Calculated properties

h-BN (P63/mmc, No. 194) was studied in HSE06@PBE, where its theoretical direct band gap equals 4.835 eV. In the lab, BN (hexagonal (layered), P63/mmc) shows a smallest direct gap of 6.42 eV (film, 300 K, photocurrent excitation spectroscopy).